Mg4TeSe3(11-20) surface [R3m], 6.5 Å thick layer
functional: HSE06
calculated band-gap energy: 3.14 eV

α-GeS, two-dimensional (2D) nanosheet, 3 ML
functional: PBE0@PBE
calculated band-gap energy: 2.60 eV
measured: GeS (Pnma): band gap 1.6 eV (nanostructure, 60 layers, absorption edge)

Ga2InP2As [Cm], neutral Ga-on-In antisite, 30-atom cell
functional: HSE06@PBE
calculated largest energy gap near the Fermi level: 1.492 eV
calculated energy gap between occupied and unoccupied states: 1.492 eV

MoNi3(100) surface [Pmmn], 4.2 Å thick layer
functional: PBE
average nearest-neighbor distance ⟨dNN⟩: 2.416 Å
height difference between the highest and lowest nuclei in the film: 2.250 Å
shortest interatomic contact: 2.392 Å

α-MoSi2
functional: LDA
remark: doubtful: it includes the strain energy of another functional's geometry
ΔHf: -0.59 eV atom⁻¹
measured: formation enthalpy -0.455 eV/atom (298 K)

α-MoO3 [Pnma], sheet, 2 layers
functional: r²SCAN
electron affinity (EA): 6.87 eV
measured: MoO3 (Pnma): electron affinity 6.4 eV

Nb(001) surface, 9.9 Å thick layer
functional: SevenNet-0 (machine-learned potential)
surface formation energy: 2.65 J m-2
measured: Nb (Im-3m): mean surface energy 2.1 J/m² (high temperature, printed temperature unit doubtful)

MnAlGe, (100)-oriented film, thickness ~8 Å, Fe replacing the outermost Mn atoms
functional: r²SCAN
work function: 4.62 eV

HfVNiSi2(100) surface [I-4m2], 7.5 Å thick layer
functional: PBE
D(E) averaged from about 0.2 eV below to about 0.2 eV above EF: 0.918 states/eV per atom

BaSrHf2O6 [I-42m]
functional: PBE
ΔHf: -3.47 eV atom⁻¹

orthorhombic MgSiN2 [Pna21], neutral Mg interstitial, 32-atom cell, from the pure elements
functional: r2SCAN+rVV10
remark: doubtful: it includes the strain energy of another functional's geometry
formation enthalpy: 7.35 eV

TaNbO5(010) surface [Cm], 9.6 Å thick layer
functional: PBE
surface formation energy: 0.71 J m-2

cubic CdSe [F-43m]
functional: B3LYP
calculated largest energy gap near the Fermi level: 2.086 eV
calculated energy gap between occupied and unoccupied states: 2.086 eV
measured: band gap 1.7 eV (zincblende, 300 K)

Ta6Ni16Si7 [Fm-3m], Ge substituting for Si (site 1 of 2), 1 in 7
functional: PBEsol
D(E) averaged from about 0.4 eV below to about 0.4 eV above EF: 0.643 states/eV per atom

CdZnSSe [P3m1], neutral S-site vacancy, 36 atoms per supercell
functional: PBE
mean radial displacement of the defect's first coordination shell (positive outward): 0.045 Å
largest atomic shift in the host crystal: 0.939 Å

Ga2AlAs3 [Pm], neutral Al-site vacancy (site 2 of 2), 24 atoms per supercell
functional: PBE
mean radial displacement of the defect's first coordination shell (positive outward): -0.133 Å
largest atomic shift in the host crystal: 0.199 Å

Co [Fm-3m], Ni substituting for Co, 3.7% Ni
functional: PBEsol
length of lattice vector a: 3.462 Å
average distance from the dopant site to its 12 nearest neighbors: 2.453 Å
ΔV/V (per-atom volumes): -0.126 %

ferroelectric LiTaO3(11-20) surface [R3c], 10.3 Å thick layer
functional: PBE0@PBE
electron affinity (EA): 2.41 eV

AlGaP2 [P-4m2]
functional: PBEsol
remark: doubtful: it includes the strain energy of another functional's geometry
AlP–GaP mixing energy (F-43m endmembers as reference): 3.808 meV/atom

FeCo2Ni3 [C2/m]
functional: LDA
D(E) averaged from about 0.2 eV below to about 0.2 eV above EF: 1.149 states/eV per atom
spin polarization near EF: -65.80 %
largest atomic spin magnetic moment: 2.443 μ_B

CuO, (101)-oriented film, thickness ~8 Å, S replacing the outermost O atoms
functional: PBE
magnetic moment per atom: 0.05 Bohr magnetons per atom

MgFeF4 [Cmmm], (100) surface, 13.3 Å film
functional: PET-OMat-S (machine-learned potential)
surface formation energy: 0.56 J m-2

GaP, As substituting for P, 1 in every 16 substituted
functional: r2SCAN+D3(BJ)
remark: doubtful: it includes the strain energy of another functional's geometry
substitutional energy: 0.18 eV

InGaAlP3 [P3m1], Hg substituting for In, 1 in 4
functional: PBEsol
length of lattice vector a: 3.930 Å
unit cell dimension c: 9.762 Å
average distance from the dopant site to its 4 nearest neighbors: 2.496 Å
ΔV/V (per-atom volumes): -0.668 %

WMoSi4 [C2/m], neutral Si-site vacancy (next to 2 Mo, 5 Si and 3 W), 36-site supercell, all Δμ = 0 relative to the elemental phases
functional: PBEsol
formation enthalpy: 3.05 eV

WMo2Ni2(100) surface [C2/m], 11.9 Å thick layer
functional: PBE
D(E) averaged from about 0.2 eV below to about 0.2 eV above EF: 0.899 states/eV per atom

PdInSn [P3m1]
functional: PBE
D(E) averaged from about 0.4 eV below to about 0.4 eV above EF: 0.413 states/eV per atom

3C-SiC
functional: PBE
length of lattice vector a: 4.389 Å
measured: a = 4.36 Å (β (cubic))

Cs2GeI6(111) surface [Fm-3m], 6.5 Å thick layer
functional: r²SCAN
ionization potential: 5.75 eV

Cu3Sn [P6_3/mmc], In substituting for Sn, 1 in every 6 substituted
functional: PBEsol
D(E) averaged from about 0.4 eV below to about 0.4 eV above EF: 0.271 states/eV per atom

L12 Co3Pt(111) surface, 8.3 Å thick layer
functional: r²SCAN
magnetic moment per atom: 1.51 Bohr magnetons per atom

TaTi3Si4 [Pmmm], neutral Ti on the Ta site, 32-site supercell, all Δμ = 0 relative to the elemental phases
functional: PBEsol
formation enthalpy: -0.62 eV